{"compound": "InAu2Ba2", "space_group": "Immm, #71", "method": "DFT-PBEsol", "ρ(300 K) [uOhm cm]": 44}
{"compound": "InGaN2", "space_group": "I-42d", "system": "-0.5% biaxial strain in the (001) plane", "method": "vdW-DF", "computed band gap [eV]": 0.7, "experiment": "In0.5Ga0.5N (alloy, wurtzite, P63mc): band gap 1.75 eV (film, 295 K, optical absorption)"}
{"compound": "ordered Ga0.75In0.25N", "space_group": "R3m, #160", "method": "DFT-r2SCAN", "remark": "doubtful", "average high-frequency dielectric constant": 6.297, "static refractive index n(0) averaged over directions": 2.509}
{"compound": "Lu3Ba", "space_group": "P4/mmm, #123", "method": "DFT-r2SCAN", "remark": "doubtful", "unit cell dimension c [Å]": 10.93}
{"compound": "La2SbSe", "space_group": "C2/m, #12", "method": "r²SCAN+D3(BJ)", "electronic DOS in a window of about ±0.4 eV centered on the Fermi energy [states/eV per atom]": 0.444}
{"compound": "BaCo2Sn2", "space_group": "I4/mmm", "system": "on the lattice of BaIr2Sn2", "method": "DFT-PBEsol", "remark": "without LO-TO splitting", "top zone-centre optical mode [cm-1]": 236}
{"compound": "LaAs2O4Br", "space_group": "P4/mmm, #123", "method": "DFT-PBEsol", "remark": "without LO-TO splitting", "top zone-centre optical mode [cm-1]": 525}
{"compound": "Mo4CrNb3", "space_group": "P4/mmm, #123", "method": "PET-OMat-S (machine-learned potential)", "heat of formation [eV atom⁻¹]": 0.0}
{"compound": "Al2Ga2P2BiSb", "space_group": "Pmm2, #25", "method": "DFT-PBEsol", "remark": "without LO-TO splitting", "top zone-centre optical mode [cm-1]": 389}
{"compound": "STe2", "space_group": "Fmmm, #69", "method": "HSE06+D3(BJ)", "V/N [Å^3/atom]": 28}
{"compound": "NaLiZnO2", "space_group": "P3m1", "method": "AM05", "V/N [Å^3/atom]": 11}
{"compound": "MnLaSi3", "space_group": "I4mm, #107", "method": "HSE12s", "computed band gap [eV]": 0.0}
{"compound": "FeCuN", "space_group": "P4/nmm", "system": "at 12 GPa", "method": "SevenNet-l3i5 (machine-learned potential)", "V/N [Å^3/atom]": 9}
{"compound": "IrSrGe3", "space_group": "I4mm, #107", "method": "DFT-PBEsol", "product of resistivity and electron mean free path along the c direction [10⁻¹⁶ Ω m²]": 14.45}
{"compound": "cubic double perovskite strontium aluminum tantalate", "method": "DFT-r2SCAN", "lowest zone-center optical phonon frequency (negative if imaginary) [cm-1]": 48.74, "average high-frequency dielectric constant": 4.016, "static refractive index n(0) averaged over directions": 2.004, "birefringence (n_e − n_o)": 0.000}
{"compound": "In3Sc6CdMg2", "space_group": "C2/m, #12", "system": "under biaxial strain of +2.4% in the (100) plane", "method": "HISS", "V/N [Å^3/atom]": 23}